Computed values

Within DFT-r2SCAN, Al1 B1 N2 (space group I-42d, tetragonal) (temperature: 300, grain: 20) is found to have a lattice thermal conductivity in its best direction at 300 K by the Boltzmann equation in r2SCAN of 120.13 W/(m K), a mean lattice thermal conductivity with one isotope of each element at 300 K by the Boltzmann equation in r2SCAN of 115.85 W/(m K), a share of the heat-carrying phonons' scattering that is by four-phonon collisions at 300 K by the Boltzmann equation in r2SCAN of 1.0 %, a free path beyond which half of the heat is carried at 300 K by the Boltzmann equation in r2SCAN of 144.0 nm, a lattice thermal conductivity along a at 300 K by the Boltzmann equation in r2SCAN of 120.13 W/(m K) and a lattice thermal conductivity along b at 300 K by the Boltzmann equation in r2SCAN of 120.13 W/(m K). Au1 O2 Sc1 (space group R-3m, rhombohedral) (temperature: 300) was studied in DFT-r2SCAN, where its lattice thermal conductivity in its best direction at 300 K by the Boltzmann equation in r2SCAN equals 22.04 W/(m K), its mean lattice thermal conductivity with one isotope of each element at 300 K by the Boltzmann equation in r2SCAN equals 17.67 W/(m K), its share of the heat-carrying phonons' scattering that is by four-phonon collisions at 300 K by the Boltzmann equation in r2SCAN equals 13.8 %, its free path beyond which half of the heat is carried at 300 K by the Boltzmann equation in r2SCAN equals 42.6 nm, its lattice thermal conductivity along a at 300 K by the Boltzmann equation in r2SCAN equals 15.47 W/(m K) and its lattice thermal conductivity along b at 300 K by the Boltzmann equation in r2SCAN equals 15.47 W/(m K). Mg1 O4 Sc2 (space group Fd-3m, cubic) (temperature: 300) was studied in DFT-r2SCAN, where its lattice thermal conductivity in its best direction at 300 K by the Boltzmann equation in r2SCAN equals 23.06 W/(m K), its mean lattice thermal conductivity with one isotope of each element at 300 K by the Boltzmann equation in r2SCAN equals 23.23 W/(m K), its share of the heat-carrying phonons' scattering that is by four-phonon collisions at 300 K by the Boltzmann equation in r2SCAN equals 3.5 %, its free path beyond which half of the heat is carried at 300 K by the Boltzmann equation in r2SCAN equals 113.1 nm, its lattice thermal conductivity along a at 300 K by the Boltzmann equation in r2SCAN equals 23.06 W/(m K) and its lattice thermal conductivity along b at 300 K by the Boltzmann equation in r2SCAN equals 23.06 W/(m K). Within DFT-r2SCAN, C3 Sc4 (space group I-43d, cubic) is found to have a lattice thermal conductivity in its best direction at 300 K by the Boltzmann equation in r2SCAN of 10.60 W/(m K), a mean lattice thermal conductivity with one isotope of each element at 300 K by the Boltzmann equation in r2SCAN of 11.15 W/(m K), a share of the heat-carrying phonons' scattering that is by four-phonon collisions at 300 K by the Boltzmann equation in r2SCAN of 11.8 %, a free path beyond which half of the heat is carried at 300 K by the Boltzmann equation in r2SCAN of 19.6 nm, a lattice thermal conductivity along a at 300 K by the Boltzmann equation in r2SCAN of 10.60 W/(m K) and a lattice thermal conductivity along b at 300 K by the Boltzmann equation in r2SCAN of 10.60 W/(m K). magnesium germanium nitride (space group I-42d, tetragonal) (temperature: 300, grain: 20) was studied in r2SCAN+rVV10, where its lattice thermal conductivity in its best direction at 300 K by the Boltzmann equation in r2SCAN equals 72.48 W/(m K), its mean lattice thermal conductivity with one isotope of each element at 300 K by the Boltzmann equation in r2SCAN equals 76.91 W/(m K), its share of the heat-carrying phonons' scattering that is by four-phonon collisions at 300 K by the Boltzmann equation in r2SCAN equals 1.8 %, its free path beyond which half of the heat is carried at 300 K by the Boltzmann equation in r2SCAN equals 195.8 nm, its lattice thermal conductivity along a at 300 K by the Boltzmann equation in r2SCAN equals 66.84 W/(m K) and its lattice thermal conductivity along b at 300 K by the Boltzmann equation in r2SCAN equals 66.84 W/(m K). Within DFT-r2SCAN, Li2Si2O5 (space group Imm2) (temperature: 300) is found to have a lattice thermal conductivity in its best direction at 300 K by the Boltzmann equation in r2SCAN of 80.63 W/(m K), a mean lattice thermal conductivity with one isotope of each element at 300 K by the Boltzmann equation in r2SCAN of 35.43 W/(m K), a share of the heat-carrying phonons' scattering that is by four-phonon collisions at 300 K by the Boltzmann equation in r2SCAN of 6.1 %, a free path beyond which half of the heat is carried at 300 K by the Boltzmann equation in r2SCAN of 50.4 nm, a lattice thermal conductivity along a at 300 K by the Boltzmann equation in r2SCAN of 80.63 W/(m K) and a lattice thermal conductivity along b at 300 K by the Boltzmann equation in r2SCAN of 13.66 W/(m K). Within DFT-r2SCAN, CdSe (space group Pm-3n) (temperature: 300) is found to have a lattice thermal conductivity in its best direction at 300 K by the Boltzmann equation in r2SCAN of 1.71 W/(m K), a mean lattice thermal conductivity with one isotope of each element at 300 K by the Boltzmann equation in r2SCAN of 1.72 W/(m K), a share of the heat-carrying phonons' scattering that is by four-phonon collisions in r2SCAN at 300 K of 28 %, a free path beyond which half of the heat is carried at 300 K by the Boltzmann equation in r2SCAN of 20.3 nm, a lattice thermal conductivity along a at 300 K by the Boltzmann equation in r2SCAN of 1.71 W/(m K) and a lattice thermal conductivity along b at 300 K by the Boltzmann equation in r2SCAN of 1.71 W/(m K). Experiment gives CdSe (hexagonal, point group 6mm, P63mc) a thermal conductivity of 6.2 W/(m K) (single crystal, in the basal plane, 293 K). Within r2SCAN+rVV10, sphalerite-type cadmium(II) telluride (temperature: 300) is found to have a lattice thermal conductivity in its best direction at 300 K by the Boltzmann equation in r2SCAN of 5.60 W/(m K), a mean lattice thermal conductivity with one isotope of each element at 300 K by the Boltzmann equation in r2SCAN of 5.74 W/(m K), a share of the heat-carrying phonons' scattering that is by four-phonon collisions in r2SCAN with dispersion forces at 300 K of 35 %, a free path beyond which half of the heat is carried at 300 K by the Boltzmann equation in r2SCAN of 165.0 nm, a lattice thermal conductivity along a at 300 K by the Boltzmann equation in r2SCAN of 5.60 W/(m K) and a lattice thermal conductivity along b at 300 K by the Boltzmann equation in r2SCAN of 5.60 W/(m K). Measurements on CdTe (F-43m) find a thermal conductivity of 7.5 W/(m K) (300 K). Al3 As4 Ga1 (space group R3m, rhombohedral) was studied in DFT-r2SCAN, where its lattice thermal conductivity in its best direction at 300 K by the Boltzmann equation in r2SCAN equals 53.23 W/(m K). Within DFT-r2SCAN, Al2 Mg1 P4 Si1 (space group I-4, tetragonal) (temperature: 300) is found to have a lattice thermal conductivity in its best direction at 300 K by the Boltzmann equation in r2SCAN of 46.52 W/(m K), a mean lattice thermal conductivity with one isotope of each element at 300 K by the Boltzmann equation in r2SCAN of 45.27 W/(m K), a share of the heat-carrying phonons' scattering that is by four-phonon collisions at 300 K by the Boltzmann equation in r2SCAN of 6.6 %, a free path beyond which half of the heat is carried at 300 K by the Boltzmann equation in r2SCAN of 235.0 nm, a lattice thermal conductivity along a at 300 K by the Boltzmann equation in r2SCAN of 46.52 W/(m K) and a lattice thermal conductivity along b at 300 K by the Boltzmann equation in r2SCAN of 46.52 W/(m K). Fe6 La1 Pd2 Sb24 Tl1 (space group P2, monoclinic) (temperature: 300) was studied in DFT-r2SCAN, where its lattice thermal conductivity in its best direction at 300 K by the Boltzmann equation in r2SCAN equals 2.25 W/(m K), its mean lattice thermal conductivity with one isotope of each element at 300 K by the Boltzmann equation in r2SCAN equals 2.14 W/(m K), its share of the heat-carrying phonons' scattering that is by four-phonon collisions at 300 K by the Boltzmann equation in r2SCAN equals 7.5 %, its free path beyond which half of the heat is carried at 300 K by the Boltzmann equation in r2SCAN equals 44.7 nm, its lattice thermal conductivity along a at 300 K by the Boltzmann equation in r2SCAN equals 2.25 W/(m K) and its lattice thermal conductivity along b at 300 K by the Boltzmann equation in r2SCAN equals 2.00 W/(m K). B1 Be1 Ga1 Se4 (space group I-4, tetragonal) (temperature: 300) was studied in r2SCAN+rVV10, where its lattice thermal conductivity in its best direction at 300 K by the Boltzmann equation in r2SCAN equals 19.95 W/(m K), its mean lattice thermal conductivity with one isotope of each element at 300 K by the Boltzmann equation in r2SCAN equals 16.59 W/(m K), its share of the heat-carrying phonons' scattering that is by four-phonon collisions at 300 K by the Boltzmann equation in r2SCAN equals 3.6 %, its free path beyond which half of the heat is carried at 300 K by the Boltzmann equation in r2SCAN equals 134.9 nm, its lattice thermal conductivity along a at 300 K by the Boltzmann equation in r2SCAN equals 13.61 W/(m K) and its lattice thermal conductivity along b at 300 K by the Boltzmann equation in r2SCAN equals 13.61 W/(m K). Ba4Ca2LaAgHf8O24 (space group Pm) (temperature: 300) was studied in DFT-r2SCAN, where its lattice thermal conductivity in its best direction at 300 K by the Boltzmann equation in r2SCAN equals 1.87 W/(m K), its mean lattice thermal conductivity with one isotope of each element at 300 K by the Boltzmann equation in r2SCAN equals 1.70 W/(m K), its share of the heat-carrying phonons' scattering that is by four-phonon collisions at 300 K by the Boltzmann equation in r2SCAN equals 16.1 %, its free path beyond which half of the heat is carried at 300 K by the Boltzmann equation in r2SCAN equals 3.2 nm, its lattice thermal conductivity along a at 300 K by the Boltzmann equation in r2SCAN equals 1.83 W/(m K) and its lattice thermal conductivity along b at 300 K by the Boltzmann equation in r2SCAN equals 1.41 W/(m K). Within DFT-r2SCAN, Cu1 Li2 S2 Se2 V1 (space group Pmm2, orthorhombic) is found to have a lattice thermal conductivity in its best direction at 300 K by the Boltzmann equation in r2SCAN of 8.83 W/(m K). Within DFT-r2SCAN, K1 Nb1 O2 (space group P63/mmc, hexagonal) (temperature: 300) is found to have a lattice thermal conductivity in its best direction at 300 K by the Boltzmann equation in r2SCAN of 36.30 W/(m K), a mean lattice thermal conductivity with one isotope of each element at 300 K by the Boltzmann equation in r2SCAN of 28.07 W/(m K), a share of the heat-carrying phonons' scattering that is by four-phonon collisions at 300 K by the Boltzmann equation in r2SCAN of 10.0 %, a free path beyond which half of the heat is carried at 300 K by the Boltzmann equation in r2SCAN of 30.5 nm, a lattice thermal conductivity along a at 300 K by the Boltzmann equation in r2SCAN of 36.30 W/(m K) and a lattice thermal conductivity along b at 300 K by the Boltzmann equation in r2SCAN of 36.30 W/(m K). Within DFT-r2SCAN, Be6Ge2SiO12 (space group P-1) (temperature: 300) is found to have a lattice thermal conductivity in its best direction at 300 K by the Boltzmann equation in r2SCAN of 41.04 W/(m K), a mean lattice thermal conductivity with one isotope of each element at 300 K by the Boltzmann equation in r2SCAN of 35.32 W/(m K), a share of the heat-carrying phonons' scattering that is by four-phonon collisions at 300 K by the Boltzmann equation in r2SCAN of 2.0 %, a free path beyond which half of the heat is carried at 300 K by the Boltzmann equation in r2SCAN of 200.3 nm, a lattice thermal conductivity along a at 300 K by the Boltzmann equation in r2SCAN of 30.83 W/(m K) and a lattice thermal conductivity along b at 300 K by the Boltzmann equation in r2SCAN of 32.04 W/(m K). S1 Se1 Si1 (space group I41/a, tetragonal) (temperature: 300) was studied in DFT-r2SCAN, where its lattice thermal conductivity in its best direction at 300 K by the Boltzmann equation in r2SCAN equals 1.18 W/(m K), its mean lattice thermal conductivity with one isotope of each element at 300 K by the Boltzmann equation in r2SCAN equals 0.94 W/(m K), its share of the heat-carrying phonons' scattering that is by four-phonon collisions at 300 K by the Boltzmann equation in r2SCAN equals 24.0 %, its free path beyond which half of the heat is carried at 300 K by the Boltzmann equation in r2SCAN equals 10.1 nm, its lattice thermal conductivity along a at 300 K by the Boltzmann equation in r2SCAN equals 1.18 W/(m K) and its lattice thermal conductivity along b at 300 K by the Boltzmann equation in r2SCAN equals 1.18 W/(m K). Within DFT-r2SCAN, Hf1 O4 Sn1 (space group P21212, orthorhombic) is found to have a lattice thermal conductivity in its best direction at 300 K by the Boltzmann equation in r2SCAN of 15.26 W/(m K). Ba2 Ga1 Rb1 Se4 (space group Pnma, orthorhombic) (temperature: 300) was studied in DFT-r2SCAN, where its lattice thermal conductivity in its best direction at 300 K by the Boltzmann equation in r2SCAN equals 0.47 W/(m K), its mean lattice thermal conductivity with one isotope of each element at 300 K by the Boltzmann equation in r2SCAN equals 0.44 W/(m K), its share of the heat-carrying phonons' scattering that is by four-phonon collisions at 300 K by the Boltzmann equation in r2SCAN equals 12.8 %, its free path beyond which half of the heat is carried at 300 K by the Boltzmann equation in r2SCAN equals 5.9 nm, its lattice thermal conductivity along a at 300 K by the Boltzmann equation in r2SCAN equals 0.47 W/(m K) and its lattice thermal conductivity along b at 300 K by the Boltzmann equation in r2SCAN equals 0.43 W/(m K). Within DFT-r2SCAN, NaTl2AgMo9Se11 (space group Cc) (temperature: 300) is found to have a lattice thermal conductivity in its best direction at 300 K by the Boltzmann equation in r2SCAN of 0.33 W/(m K), a mean lattice thermal conductivity with one isotope of each element at 300 K by the Boltzmann equation in r2SCAN of 0.30 W/(m K), a share of the heat-carrying phonons' scattering that is by four-phonon collisions at 300 K by the Boltzmann equation in r2SCAN of 19.7 %, a free path beyond which half of the heat is carried at 300 K by the Boltzmann equation in r2SCAN of 2.3 nm, a lattice thermal conductivity along a at 300 K by the Boltzmann equation in r2SCAN of 0.28 W/(m K) and a lattice thermal conductivity along b at 300 K by the Boltzmann equation in r2SCAN of 0.27 W/(m K). Dy1 O1 Si3 (space group P21/m, monoclinic) was studied in r2SCAN+rVV10, where its lattice thermal conductivity in its best direction at 300 K by the Boltzmann equation in r2SCAN equals 18.92 W/(m K). Cd2 Se3 Zn1 (space group Imm2, orthorhombic) was studied in r2SCAN+rVV10, where its lattice thermal conductivity in its best direction at 300 K by the Boltzmann equation in r2SCAN equals 5.53 W/(m K). Br1 I1 Na4 Sb2 Sn2 (space group R3m, rhombohedral) (temperature: 300) was studied in r2SCAN+rVV10, where its lattice thermal conductivity in its best direction at 300 K by the Boltzmann equation in r2SCAN equals 1.18 W/(m K), its mean lattice thermal conductivity with one isotope of each element at 300 K by the Boltzmann equation in r2SCAN equals 0.99 W/(m K), its share of the heat-carrying phonons' scattering that is by four-phonon collisions at 300 K by the Boltzmann equation in r2SCAN equals 19.0 %, its free path beyond which half of the heat is carried at 300 K by the Boltzmann equation in r2SCAN equals 10.1 nm, its lattice thermal conductivity along a at 300 K by the Boltzmann equation in r2SCAN equals 1.18 W/(m K) and its lattice thermal conductivity along b at 300 K by the Boltzmann equation in r2SCAN equals 1.18 W/(m K). Cd1 Ga1 S1 Sb1 (space group Pmn21, orthorhombic) (temperature: 300) was studied in DFT-r2SCAN, where its lattice thermal conductivity in its best direction at 300 K by the Boltzmann equation in r2SCAN equals 9.92 W/(m K), its mean lattice thermal conductivity with one isotope of each element at 300 K by the Boltzmann equation in r2SCAN equals 8.74 W/(m K), its share of the heat-carrying phonons' scattering that is by four-phonon collisions at 300 K by the Boltzmann equation in r2SCAN equals 14.4 %, its free path beyond which half of the heat is carried at 300 K by the Boltzmann equation in r2SCAN equals 163.8 nm, its lattice thermal conductivity along a at 300 K by the Boltzmann equation in r2SCAN equals 9.92 W/(m K) and its lattice thermal conductivity along b at 300 K by the Boltzmann equation in r2SCAN equals 7.08 W/(m K). Bi1 Hg1 Mg2 Na7 O12 Te1 (space group C2, monoclinic) was studied in DFT-r2SCAN, where its lattice thermal conductivity in its best direction at 300 K by the Boltzmann equation in r2SCAN equals 2.05 W/(m K). Mg2AlAsN4 (space group I-4) (temperature: 300) was studied in r2SCAN+rVV10, where its lattice thermal conductivity in its best direction at 300 K by the Boltzmann equation in r2SCAN equals 64.88 W/(m K), its mean lattice thermal conductivity with one isotope of each element at 300 K by the Boltzmann equation in r2SCAN equals 65.30 W/(m K), its share of the heat-carrying phonons' scattering that is by four-phonon collisions at 300 K by the Boltzmann equation in r2SCAN equals 1.8 %, its free path beyond which half of the heat is carried at 300 K by the Boltzmann equation in r2SCAN equals 148.8 nm, its lattice thermal conductivity along a at 300 K by the Boltzmann equation in r2SCAN equals 61.54 W/(m K) and its lattice thermal conductivity along b at 300 K by the Boltzmann equation in r2SCAN equals 61.54 W/(m K). Cu3 Se2 Ta1 Te2 (space group Cmm2, orthorhombic) (temperature: 300) was studied in DFT-r2SCAN, where its lattice thermal conductivity in its best direction at 300 K by the Boltzmann equation in r2SCAN equals 4.39 W/(m K), its mean lattice thermal conductivity with one isotope of each element at 300 K by the Boltzmann equation in r2SCAN equals 4.24 W/(m K), its share of the heat-carrying phonons' scattering that is by four-phonon collisions at 300 K by the Boltzmann equation in r2SCAN equals 6.7 %, its free path beyond which half of the heat is carried at 300 K by the Boltzmann equation in r2SCAN equals 86.6 nm, its lattice thermal conductivity along a at 300 K by the Boltzmann equation in r2SCAN equals 4.20 W/(m K) and its lattice thermal conductivity along b at 300 K by the Boltzmann equation in r2SCAN equals 4.39 W/(m K). Within DFT-r2SCAN, CdGa4ON4 (space group R3m) (temperature: 300) is found to have a lattice thermal conductivity in its best direction at 300 K by the Boltzmann equation in r2SCAN of 45.28 W/(m K), a mean lattice thermal conductivity with one isotope of each element at 300 K by the Boltzmann equation in r2SCAN of 38.19 W/(m K), a share of the heat-carrying phonons' scattering that is by four-phonon collisions at 300 K by the Boltzmann equation in r2SCAN of 8.8 %, a free path beyond which half of the heat is carried at 300 K by the Boltzmann equation in r2SCAN of 56.9 nm, a lattice thermal conductivity along a at 300 K by the Boltzmann equation in r2SCAN of 45.28 W/(m K) and a lattice thermal conductivity along b at 300 K by the Boltzmann equation in r2SCAN of 45.28 W/(m K). Within r2SCAN+D4, Al4V2O11 (space group P321) (temperature: 300) is found to have a lattice thermal conductivity in its best direction at 300 K by the Boltzmann equation in r2SCAN of 11.98 W/(m K), a mean lattice thermal conductivity with one isotope of each element at 300 K by the Boltzmann equation in r2SCAN of 8.67 W/(m K), a share of the heat-carrying phonons' scattering that is by four-phonon collisions at 300 K by the Boltzmann equation in r2SCAN of 6.8 %, a free path beyond which half of the heat is carried at 300 K by the Boltzmann equation in r2SCAN of 42.7 nm, a lattice thermal conductivity along a at 300 K by the Boltzmann equation in r2SCAN of 11.98 W/(m K) and a lattice thermal conductivity along b at 300 K by the Boltzmann equation in r2SCAN of 11.98 W/(m K). luzonite-type In3GaAs4 (space group P-43m, cubic) was studied in r2SCAN+rVV10, where its lattice thermal conductivity in its best direction at 300 K by the Boltzmann equation in r2SCAN equals 18.07 W/(m K). Within DFT-r2SCAN, α-trizinc bis(orthophosphate) (space group C2/c, monoclinic) is found to have a lattice thermal conductivity in its best direction at 300 K by the Boltzmann equation in r2SCAN of 2.59 W/(m K). Within DFT-r2SCAN, RaNiO3 (space group P63/mmc) (temperature: 300) is found to have a lattice thermal conductivity in its best direction at 300 K by the Boltzmann equation in r2SCAN of 58.19 W/(m K), a mean lattice thermal conductivity with one isotope of each element at 300 K by the Boltzmann equation in r2SCAN of 23.03 W/(m K), a share of the heat-carrying phonons' scattering that is by four-phonon collisions at 300 K by the Boltzmann equation in r2SCAN of 12.0 %, a free path beyond which half of the heat is carried at 300 K by the Boltzmann equation in r2SCAN of 41.0 nm, a lattice thermal conductivity along a at 300 K by the Boltzmann equation in r2SCAN of 3.14 W/(m K) and a lattice thermal conductivity along b at 300 K by the Boltzmann equation in r2SCAN of 3.14 W/(m K).